{"compound": "Ca₂InSbO₆", "space_group": "P4/mmm", "method": "MACE-MPA-0+D3(BJ) (machine-learned potential)", "remark": "without LO-TO splitting", "highest optical phonon frequency at Γ [cm⁻¹]": 789}
{"compound": "W₉Zr", "space_group": "P6̄m2", "method": "DFT-PBEsol", "formation energy [eV per atom]": 0.52}
{"compound": "wurtzite AlAs", "space_group": "P63mc", "system": "+1.2% biaxial strain in the (10-10) plane", "method": "DFT-PBEsol", "remark": "without LO-TO splitting", "highest optical phonon frequency at Γ [cm⁻¹]": 351, "experiment": "unstrained AlAs (zinc blende, F-43m): highest zone-centre phonon = 363 cm⁻¹ (Raman)"}
{"compound": "NbC", "space_group": "P6̄m2", "method": "DFT-PBE", "lowest zone-centre optic mode frequency (negative when imaginary) [cm⁻¹]": 480.8}
{"compound": "ZrNbN₂", "space_group": "P4/mmm", "system": "-3% uniaxial strain along [110]", "method": "DFT (r2SCAN)", "average DOS within approximately ±0.2 eV of the Fermi level [states/eV per atom]": 0.418, "strain energy [meV per atom]": 20.65, "axial stress under uniaxial loading (tensile positive) [GPa]": -20.11}
{"compound": "TiBr₂", "system": "2D sheet, on the lattice of ZrBr2", "method": "DFT-PBEsol", "E_vac − E_CBM [eV]": 4.11}
{"compound": "In₄Cr₃FeO₈", "space_group": "R3̄m", "method": "PBE+U", "lattice constant a [angstrom]": 6.116, "lattice parameter c [angstrom]": 19.80}
{"compound": "rhombohedral Sb", "system": "at 6 GPa", "method": "MACE-MPA-0 (machine-learned potential)", "remark": "doubtful", "volume per atom [Å³ per atom]": 27.1, "experiment": "Sb (R-3m) at ambient pressure: volume = 30.14 Å³/atom (diffraction)"}
{"compound": "wurtzite BP", "system": "+2% biaxial strain in the (0001) plane", "method": "HSE06@PBE", "calculated electronic band gap [eV]": 1.86, "experiment": "unstrained BP (adamantine, F-43m): band gap = 2.0 eV (300 K)"}
{"compound": "LaRh₂As₂", "space_group": "P4/nmm", "method": "LAK", "average DOS within approximately ±0.2 eV of the Fermi level [states/eV per atom]": 0.605}
{"compound": "WMo₂Si₆", "space_group": "C222", "system": "-1% biaxial strain in the (010) plane", "method": "DFT-PBEsol", "maximum distance from Si to its first-shell neighbors [angstrom]": 2.674, "(010) out-of-plane strain [%]": 0.519}
{"compound": "ordered Sc₀.₈In₀.₂N", "space_group": "I4/mmm", "system": "+2% uniaxial strain along [110]", "method": "PET-OMat-S+D3(BJ) (machine-learned potential)", "strain energy [meV per atom]": 4.397, "axial stress under uniaxial loading (tensile positive) [GPa]": 5.898}